Computed values

1. Co3PtCu3 (Imm2): EAM (force field) atomic volume 12 Å^3/atom
2. Pd2CuSn (P4/mmm), external pressure of 4 GPa: HSE06 hybrid DFT atomic volume 15 Å^3/atom
3. NiB4 (R-3m), ε_biax = +1.6% in the (0001) plane: PET-OMat-S (machine-learned potential) atomic volume 7 Å^3/atom
4. AgCd2GaS2Se2 (Cm): r2SCAN meta-GGA atomic volume 25 Å^3/atom
5. ordered NaIn0.5Al0.5Se2 (I-4): r2SCAN meta-GGA atomic volume 28 Å^3/atom
6. CaZrTi2O7 (C2): MACE-MPA-0+D3(BJ) (machine-learned potential) atomic volume 14 Å^3/atom
7. C8H7BrO2 (P-1): rVV10 atomic volume 10 Å^3/atom [experimental value: volume 10.70 Å³/atom (173 K, diffraction)]
8. Cu4TiPbS4Se2 (Cm): DFT (PBEsol) atomic volume 20 Å^3/atom
9. Y4RuNi3 (P4/mmm): DFT (PBEsol) atomic volume 19 Å^3/atom
10. C22H24S2 (P-1), external pressure of 1 GPa: r²SCAN+D4 atomic volume 9 Å^3/atom [experimental value: C22H24S2 (P-1) at ambient pressure: volume 9.79 Å³/atom (300 K, diffraction)]
11. Cu2VTe3Se (Cm): r²SCAN+D3(BJ) atomic volume 26 Å^3/atom
12. TaTi2Se6 (C2/m), ε_biax = -2.4% in the (001) plane: BEEF-vdW atomic volume 24 Å^3/atom
13. lithium peroxide (Fm-3m): MS2 atomic volume 8 Å^3/atom [experimental value: LiO (P63/mmc): volume 8.37 Å³/atom (diffraction)]
14. Li3N (P6/mmm), +1.2% biaxial strain in the (0001) plane: PET-OMat-S (machine-learned potential) atomic volume 11 Å^3/atom [experimental value: unstrained Li3N (P6/mmm): volume 11.36 Å³/atom (diffraction)]
15. Mg2RhAl3 (R-3m), external pressure of 10 GPa: PET-OMat-S (machine-learned potential) atomic volume 15 Å^3/atom
16. Li2SrSnSe4 (I-42m): B3PW91 atomic volume 26 Å^3/atom
17. C16H14IN3S2 (P1), external pressure of 6 GPa: rVV10 atomic volume 9 Å^3/atom
18. ordered Hf0.5Ti2.5Fe2Cu (I4/mmm): DFT (PBEsol) atomic volume 13 Å^3/atom
19. ZrIrSn (P-62m): HSE06 hybrid DFT atomic volume 19 Å^3/atom [experimental value: volume 18.88 Å³/atom (diffraction)]
20. ScPtAuCu (Pmmm), ε_biax = +2.25% in the (001) plane: MS1 atomic volume 16 Å^3/atom
21. Al2SbAsS6Se2 (P1): DFT (PBEsol) atomic volume 25 Å^3/atom
22. Cs3H2F (Cmmm): DFT (PBEsol) atomic volume 29 Å^3/atom
23. Zn5Hg2Se7 (R3m): Stillinger-Weber (force field) atomic volume 24 Å^3/atom
24. pyrite-type PbO2 (Pa-3): vdW-DF3-opt1 atomic volume 13 Å^3/atom [experimental value: PbO2 (P42/mnm): volume 13.88 Å³/atom (diffraction)]